{"compound": "PbVCSn", "space_group": "P3m1", "method": "DFT (PBEsol)", "D_calc [g/cc]": 8.025, "mean nearest-neighbor separation [Å]": 2.212, "lattice parameter along the a axis [Å]": 3.446, "length of lattice vector c [Å]": 7.826, "mean bond length between the Pb site and its 4 nearest neighbours [Å]": 2.939}
{"compound": "Mg2CdO3", "space_group": "Immm", "system": "biaxial ε∥ = +1.5%, (001) plane", "method": "DFT (PBEsol)", "lattice parameter along the a axis [Å]": 3.132, "unit cell dimension b [Å]": 4.514, "length of lattice vector c [Å]": 9.291, "D_calc [g/cc]": 5.285, "mean nearest-neighbor separation [Å]": 2.129, "shortest Cd nearest-neighbour distance [Å]": 2.257}
{"compound": "RuAl2", "space_group": "P-3m1", "method": "DFT (r2SCAN)", "mean density of states in a window of roughly ±0.2 eV centred on EF [states/eV per atom]": 0.511, "average Fermi velocity [10⁵ m/s]": 5.887}
{"compound": "half-Heusler ErAuSn", "space_group": "F-43m", "method": "DFT (PBEsol)", "volume per atom [Å³ per atom]": 24.6, "measured": "volume = 24.02 Å³/atom (diffraction)"}
{"compound": "beta-NiAl", "system": "uniaxially strained by +2% along [110]", "method": "EAM (force field)", "volume per atom [Å³ per atom]": 11.5, "measured": "unstrained NiAl (Pm-3m): volume = 11.96 Å³/atom (diffraction)"}
{"compound": "TiReS2Se2", "space_group": "P-6m2", "system": "-2.25% biaxial strain in the (0001) plane", "method": "PBE+D3(BJ)", "remark": "doubtful", "net spin moment [Bohr magnetons per atom]": 0.03}
{"compound": "CoNi2Ge6", "space_group": "I4/mmm", "method": "MS2", "volume per atom [Å³ per atom]": 14.8}
{"compound": "BiSbSeTe2", "space_group": "R3m", "system": "+1.2% uniaxial strain along [0001]", "method": "HSE06@PBE", "remark": "doubtful: the gap is so narrow that the bands may be crossed or inverted", "calculated energy gap [eV]": 0.09}
{"compound": "ordered Si0.25Ge0.75O2", "space_group": "Immm", "method": "MS2", "calculated energy gap [eV]": 2.50}
{"compound": "SnGe3", "space_group": "R3m", "system": "-0.5% uniaxial strain along [11-20]", "method": "DFT (r2SCAN)", "mean density of states in a window of roughly ±0.2 eV centred on EF [states/eV per atom]": 0.034, "elastic strain energy [meV/atom]": 0.284, "axial stress under uniaxial loading (tensile positive) [GPa]": -0.515}
{"compound": "B4Ge", "space_group": "R-3m", "method": "r²SCAN+SOC", "calculated energy gap [eV]": 0.00}
{"compound": "AlCl3", "space_group": "C2/m", "system": "+1.5% biaxial strain in the (001) plane", "method": "r²SCAN+D3(BJ)", "calculated minimum direct band gap [eV]": 5.899}
{"compound": "Ti4MoN5", "space_group": "C2/m", "system": "biaxial ε∥ = -2%, (001) plane", "method": "PET-OMAD-S (machine-learned potential)", "elastic strain energy [meV/atom]": 11.32, "mean in-plane stress σ∥ (positive = tensile) [GPa]": -9.979}
{"compound": "CuGaSe2", "space_group": "P6_3/mmc", "system": "ε_biax = +3% in the (0001) plane, all other strains zero", "method": "DFT (PBEsol)", "elastic strain energy [meV/atom]": 12.47, "mean in-plane stress σ∥ (positive = tensile) [GPa]": 2.832}
{"compound": "ZrSnS4", "space_group": "C2/m", "method": "DFT (PBE)", "remark": "doubtful: it includes the strain energy of another functional's geometry", "E_f [eV atom⁻¹]": -0.91}
{"compound": "Ba2TiVS6", "space_group": "P-3m1", "system": "biaxial ε∥ = -0.75%, (11-20) plane", "method": "DFT (PBEsol)", "calculated energy gap [eV]": 0.00}
{"compound": "YbC6", "space_group": "P6_3/mmc", "system": "biaxial ε∥ = -1.5%, (0001) plane", "method": "DFT (PBEsol)", "volume per atom [Å³ per atom]": 9.9}
{"compound": "RhCoPt2", "space_group": "C2/m", "system": "uniaxially strained by +2% along [001]", "method": "DFT (PBEsol)", "mean density of states in a window of roughly ±0.2 eV centred on EF [states/eV per atom]": 1.424, "average Fermi velocity [10⁵ m/s]": 2.946, "spin polarisation in the vicinity of the Fermi level [%]": -15.68, "maximum spin magnetic moment on a single atom [μB]": 1.992, "elastic strain energy [meV/atom]": 5.367, "axial stress under uniaxial loading (tensile positive) [GPa]": 6.018}
{"compound": "Sn3ZnO4", "space_group": "Pmm2", "system": "ε_biax = -2.25% in the (001) plane, all other strains zero", "method": "PBE+D3(BJ)", "calculated minimum direct band gap [eV]": 1.515}
{"compound": "SrMnF4", "space_group": "I4/mcm", "system": "on the lattice of CaMnF4", "method": "PBEsol+U", "maximum spin magnetic moment on a single atom [μB]": 4.705}
{"compound": "Mo2CrN3", "space_group": "Cmc2_1", "method": "PET-OMat-S (machine-learned potential)", "softest optical mode frequency at q = 0 (negative if unstable) [cm^-1]": 110.7}
{"compound": "Pt2ZrTiS8", "system": "ultrathin sheet, constrained to the Hf2ZrTiS8 lattice", "method": "HSEsol", "ionization potential [eV]": 6.94}
{"compound": "VMoC", "space_group": "P3m1", "method": "optB88-vdW", "mean density of states in a window of roughly ±0.2 eV centred on EF [states/eV per atom]": 0.503, "average Fermi velocity [10⁵ m/s]": 4.473}
{"compound": "Cs2Pb2Br3Cl3", "space_group": "R-3m", "system": "biaxial ε∥ = -1%, (0001) plane", "method": "SevenNet-0 (machine-learned potential)", "elastic strain energy [meV/atom]": 0.573, "mean in-plane stress σ∥ (positive = tensile) [GPa]": -0.213}